| crystal | space group | system | theory | result | lab value |
|---|---|---|---|---|---|
| Tm2Pt7Ni2Ge3 | C2/c | - | PBE | lattice parameter along the a axis 13.23 Å; unit-cell edge length b 7.692 Å; unit-cell parameter c 10.01 Å; β angle of the conventional unit cell 116.9 deg | - |
| HfZr$_{3}$C$_{4}$ | C2/m | +3% biaxial strain parallel to (010) | PBE | lattice parameter along the a axis 11.34 Å; unit-cell edge length b 3.271 Å; unit-cell parameter c 5.922 Å; crystal density 7.681 g/cm3; ⟨d$_{NN}$⟩ 2.361 Å; distance from zirconium to the closest atom in its first coordination shell 2.367 Å | - |
| TaNbO$_{5}$ | P2/m | - | PBEsol | lattice parameter along the a axis 5.650 Å; unit-cell edge length b 3.549 Å; unit-cell parameter c 12.01 Å; crystal density 4.881 g/cm3; ⟨d$_{NN}$⟩ 1.856 Å; β angle of the conventional unit cell 90.01 deg | - |
| KScHf$_{2}$O$_{6}$ | Amm2 | - | r2SCAN | lattice parameter along the a axis 8.135 Å; unit-cell edge length b 5.660 Å; unit-cell parameter c 5.919 Å; crystal density 6.544 g/cm3; ⟨d$_{NN}$⟩ 2.085 Å; distance from oxygen to the closest atom in its first coordination shell 1.967 Å | - |
| WS2 | P63/mmc | +1.5% uniaxial strain along [1-100] | PBE+D3(BJ) | lattice parameter along the a axis 3.187 Å; unit-cell parameter c 12.11 Å; crystal density 7.803 g/cm3; ⟨d$_{NN}$⟩ 2.407 Å; distance from tungsten to the closest atom in its first coordination shell 2.407 Å; maximum first-shell W–neighbour separation r$_{max}$ 2.419 Å | unstrained WS2 (tungstenite, P63/mmc): a = 3.18 Å; unstrained WS2 (tungstenite, hexagonal, P63/mmc): density = 7.5 g/cm³ (283 K) |
| LiY$_{3}$S$_{3}$TeSe | P-6 | - | PBEsol | lattice parameter along the a axis 9.307 Å; unit-cell parameter c 4.260 Å; crystal density 2.995 g/cm3; ⟨d$_{NN}$⟩ 2.508 Å | - |
| RuCoSi4 | R-3m | at 5 GPa | PBEsol | lattice parameter along the a axis 3.705 Å; unit-cell parameter c 20.09 Å; crystal density 5.679 g/cm3; ⟨d$_{NN}$⟩ 2.283 Å; distance from cobalt to the closest atom in its first coordination shell 2.233 Å; maximum first-shell Co–neighbour separation r$_{max}$ 2.295 Å | - |
| Sn$_{6}$As$_{3}$I$_{2}$Cl | C2/m | at 0.5 GPa | PBE | lattice parameter along the a axis 7.454 Å; unit-cell edge length b 12.93 Å; unit-cell parameter c 7.906 Å; crystal density 5.634 g/cm3; ⟨d$_{NN}$⟩ 3.013 Å; distance from arsenic to the closest atom in its first coordination shell 2.901 Å | - |
| MgCd2ZnS4 | Pmmm | at 3 GPa | PBE | lattice parameter along the a axis 3.742 Å; unit-cell edge length b 5.291 Å; unit-cell parameter c 7.476 Å; crystal density 4.967 g/cm3; ⟨d$_{NN}$⟩ 2.629 Å | - |
| TaNbRu$_{2}$Co$_{2}$ | Imm2 | [010] axis strained uniaxially by -1.5% | r2SCAN | lattice parameter along the a axis 4.828 Å; unit-cell edge length b 4.932 Å; unit-cell parameter c 6.976 Å; crystal density 11.87 g/cm3; ⟨d$_{NN}$⟩ 2.566 Å; distance from tantalum to the closest atom in its first coordination shell 2.837 Å | - |
| Nd$_{3}$Ni$_{6}$Ga$_{2}$ | Im-3m | - | PBE | lattice parameter along the a axis 9.043 Å | - |
| GaAl | R-3m | -1.5% biaxial strain in the (10-10) plane | PBE | lattice parameter along the a axis 3.006 Å; crystal density 4.607 g/cm3; ⟨d$_{NN}$⟩ 2.845 Å; distance from gallium to the closest atom in its first coordination shell 2.845 Å; maximum first-shell Ga–neighbour separation r$_{max}$ 3.006 Å; out-of-plane strain ε$_{⊥}$ for the (10-10) orientation 1.972 % | - |
| Hg$_{3}$SO$_{6}$ | P3$_{1}$21 | - | r²SCAN+D3(BJ) | lattice parameter along the a axis 7.097 Å; unit-cell parameter c 10.01 Å; crystal density 8.328 g/cm3; ⟨d$_{NN}$⟩ 1.790 Å; distance from oxygen to the closest atom in its first coordination shell 1.474 Å; maximum first-shell O–neighbour separation r$_{max}$ 2.137 Å | a = 7.044, c = 10 Å (schuetteite), density = 8.36 g/cm³ (schuetteite, calculated from lattice constants, X-ray cell) |
| SnGe$_{3}$Se$_{3}$Te | Pm | - | rev-vdW-DF2 | lattice parameter along the a axis 4.644 Å; unit-cell edge length b 3.998 Å; unit-cell parameter c 11.12 Å; crystal density 5.638 g/cm3; ⟨d$_{NN}$⟩ 2.661 Å; β angle of the conventional unit cell 90.53 deg | - |
| BaPbFeBiO6 | F-43m | spins ferromagnetic | PBEsol | lattice parameter along the a axis 8.207 Å; crystal density 8.476 g/cm3; ⟨d$_{NN}$⟩ 2.119 Å | - |
| Mo$_{6}$PbSe$_{4}$S$_{4}$ | P-1 | -0.5% biaxial strain parallel to (001) | PBE | lattice parameter along the a axis 6.657 Å; unit-cell edge length b 6.756 Å; unit-cell parameter c 6.828 Å; crystal density 6.637 g/cm3; ⟨d$_{NN}$⟩ 2.485 Å; distance from lead to the closest atom in its first coordination shell 2.884 Å | - |
| MgCd$_{2}$Zn$_{3}$O$_{6}$ | P3m1 | -1% biaxial strain parallel to (0001) | LDA | lattice parameter along the a axis 3.239 Å; unit-cell parameter c 16.41 Å; crystal density 6.028 g/cm3; ⟨d$_{NN}$⟩ 1.959 Å; maximum first-shell O–neighbour separation r$_{max}$ 2.156 Å; out-of-plane strain ε$_{⊥}$ for the (0001) orientation 0.959 % | - |
| In$_{2}$GaAl$_{3}$N$_{6}$ | Cm | -1.2% biaxial strain parallel to (001) | PBE | lattice parameter along the a axis 12.00 Å; unit-cell edge length b 3.233 Å; unit-cell parameter c 7.839 Å; crystal density 5.236 g/cm3; ⟨d$_{NN}$⟩ 1.945 Å; distance from gallium to the closest atom in its first coordination shell 1.956 Å | - |
| Si$_{2}$GeSn | P3m1 | - | PBEsol | lattice parameter along the a axis 4.046 Å; unit-cell parameter c 6.748 Å; crystal density 4.297 g/cm3; ⟨d$_{NN}$⟩ 2.454 Å | - |
| Pb2MgMoO6 | I4/m | -1% biaxial strain in the (001) plane | PBE | lattice parameter along the a axis 5.589 Å; unit-cell parameter c 8.200 Å; crystal density 8.176 g/cm3; ⟨d$_{NN}$⟩ 2.089 Å; distance from molybdenum to the closest atom in its first coordination shell 1.929 Å; maximum first-shell Mo–neighbour separation r$_{max}$ 1.955 Å | - |
| In$_{2}$SbBi | P4mm | at 3 GPa | PBE+D3(BJ) | lattice parameter along the a axis 4.839 Å; unit-cell parameter c 4.567 Å; crystal density 8.701 g/cm3; ⟨d$_{NN}$⟩ 3.051 Å; distance from bismuth to the closest atom in its first coordination shell 3.089 Å; maximum first-shell Bi–neighbour separation r$_{max}$ 3.089 Å | - |
| Ce1 F6 Tl3 | Fm-3m | at a pressure of 1.5 GPa | PBEsol | lattice parameter along the a axis 9.524 Å; crystal density 6.668 g/cm3; ⟨d$_{NN}$⟩ 2.477 Å; distance from cerium to the closest atom in its first coordination shell 2.211 Å; maximum first-shell Ce–neighbour separation r$_{max}$ 2.211 Å; relative volume change -4.154 % | - |
| InGa$_{2}$N$_{3}$ | P6$_{3}$mc | [11-20] axis strained uniaxially by +3% | r2SCAN | lattice parameter along the a axis 3.303 Å; unit-cell parameter c 16.16 Å; crystal density 6.322 g/cm3; ⟨d$_{NN}$⟩ 1.976 Å; distance from gallium to the closest atom in its first coordination shell 1.930 Å; maximum first-shell Ga–neighbour separation r$_{max}$ 2.025 Å | - |
| Ga$_{5}$AsSb$_{4}$ | I-4m2 | +1% biaxial strain parallel to (110) | PBE | lattice parameter along the a axis 4.343 Å; unit-cell parameter c 30.80 Å; crystal density 5.206 g/cm3; ⟨d$_{NN}$⟩ 2.651 Å; distance from gallium to the closest atom in its first coordination shell 2.573 Å; maximum first-shell Ga–neighbour separation r$_{max}$ 2.687 Å | - |
| AlB2-type molybdenum diboride | - | - | r2SCAN | lattice parameter along the a axis 3.020 Å; unit-cell parameter c 3.327 Å; crystal density 7.431 g/cm3; ⟨d$_{NN}$⟩ 1.966 Å | a = 3.05 Å (AlB2 (C32) type, boron-deficient, near 70 at.% B, X-ray diffraction), density = 7.78 g/cm³ (AlB2 type, X-ray density) |
| Mo$_{4}$S$_{3}$Se$_{5}$ | P3m1 | -0.8% biaxial strain parallel to (0001) | PBE+D3(BJ) | lattice parameter along the a axis 3.203 Å; unit-cell parameter c 25.05 Å; crystal density 6.528 g/cm3; ⟨d$_{NN}$⟩ 2.460 Å; distance from molybdenum to the closest atom in its first coordination shell 2.402 Å; maximum first-shell Mo–neighbour separation r$_{max}$ 2.522 Å | - |
| γ-tin nitride | - | - | PBE | lattice parameter along the a axis 9.142 Å; crystal density 7.167 g/cm3; ⟨d$_{NN}$⟩ 2.147 Å; distance from nitrogen to the closest atom in its first coordination shell 2.123 Å; maximum first-shell N–neighbour separation r$_{max}$ 2.206 Å | a = 9.037 Å (powder, neutron diffraction), density = 7.42 g/cm³ (γ, spinel) |
| TaNbP$_{2}$ | Pmm2 | -1% biaxial strain parallel to (001) | PBEsol | lattice parameter along the a axis 3.283 Å; unit-cell edge length b 3.283 Å; unit-cell parameter c 11.40 Å; crystal density 9.076 g/cm3; ⟨d$_{NN}$⟩ 2.508 Å; distance from phosphorus to the closest atom in its first coordination shell 2.507 Å | - |
| Au2PdInSn4 | P2/m | - | r2SCAN | lattice parameter along the a axis 5.589 Å; unit-cell edge length b 4.369 Å; unit-cell parameter c 7.780 Å; crystal density 9.536 g/cm3; ⟨d$_{NN}$⟩ 2.758 Å; β angle of the conventional unit cell 92.47 deg | - |
| A-gadolinium oxide | - | - | PBEsol | lattice parameter along the a axis 3.705 Å; unit-cell parameter c 5.834 Å; crystal density 8.677 g/cm3; ⟨d$_{NN}$⟩ 2.299 Å; distance from oxygen to the closest atom in its first coordination shell 2.229 Å; maximum first-shell O–neighbour separation r$_{max}$ 2.581 Å | Gd2O3 (Ia-3): density = 7.4 g/cm³ (298 K) |
| Y$_{6}$Ni$_{16}$Si$_{7}$ | Fm-3m | - | PBE | lattice parameter along the a axis 11.75 Å | - |
| NbMnB2 | Amm2 | no spin | PBE | lattice parameter along the a axis 2.995 Å; unit-cell edge length b 3.198 Å; unit-cell parameter c 8.221 Å; crystal density 7.146 g/cm3; ⟨d$_{NN}$⟩ 2.025 Å | - |